Calculated properties

Task: estimate the r2SCAN+rVV10 result for PdSnSe₂ in Pmn2₁.
Answer: volume 21.7 Å³ per atom

Q: What does r2SCAN give for Cd8Se7S in F-43m?
A: The net magnetic moment is 0.00 μB per atom.

Q: What does r2SCAN give for Hf₁₂Ti₂₄C₃₅S in Pmmm (without spin polarization)?
A: The formation energy is -0.98 eV per atom.

Task: estimate the r2SCAN result for the (101) surface of In2TiO5 in Pnma.
Answer: ionization potential 6.65 eV

Q: What does HSE06 give for Ca₂HfO₄ in Pbam?
A: The calculated least direct gap is 5.48 eV, the calculated band gap with spin-orbit coupling is 5.47 eV, the density is 5.82 g/cm³ and the energy above competing phases is 0 meV/atom.

Q: What does r2SCAN give for the (011) surface of ReP3 in Pnma?
A: The surface energy is 1.26 J/m².

Q: What does r2SCAN give for NaBa₅Ir₄O₁₈ in P1 (remark: the magnetic order is undecided)?
A: The net magnetic moment is 0.04 μB per atom.

Task: estimate the r2SCAN result for Rb₂TiSi₆O₁₅ in Cc.
Answer: net magnetic moment 0.00 μB per atom

Task: estimate the r2SCAN result for Y₁₂Co₆Si in Im3̄.
Answer: volume 23.6 Å³ per atom

Task: estimate the r2SCAN result for the (301) surface of MnPt8 in I4/mmm.
Answer: adsorption energy of CO by r2SCAN -1.864 eV

Task: estimate the r2SCAN result for magnesium metaniobate (MgNb₂O₆) in P2₁/c.
Answer: volume 11.4 Å³ per atom
In experiments on MgNb2O6 (Pbcn), the volume is 11.31 Å³/atom (diffraction).

Q: What does r2SCAN+rVV10 give for Sr3Cu2Sc2O5S2 in I4/mmm?
A: The volume is 15.1 Å³ per atom.
When Sr3Cu2Sc2O5S2 (I4/mmm) is measured, the volume is 15.42 Å³/atom (diffraction).